DFT results

Formula; Space group; Theory; Remark; Calculated E_gap [eV]; measured
La2TaO4Cl3; Pmmn; DFT-HSE06; -; 5.3; -
BaCu(SeO4)2; P-1, triclinic; DFT-r2SCAN; -; 1.3; -
DyCo(CN)6; P63/mmc; DFT-HSE06; 4f levels left out; 6.1; -
BaSrPBr; R3m; r2SCAN+rVV10; -; 1.6; -
cubic BaZrO3; -; DFT-HSE06; -; 4.7; band gap = 4.93 eV (powder, diffuse reflectance)
Ca2CoGa2; C2/m, monoclinic; DFT-r2SCAN; -; 0.0; -
MgVO3; Cmcm, orthorhombic; DFT-HSE06; -; 4.2; -
SnIrS; P2_1/c, monoclinic; GW (G0W0@r2SCAN); -; 0.6; -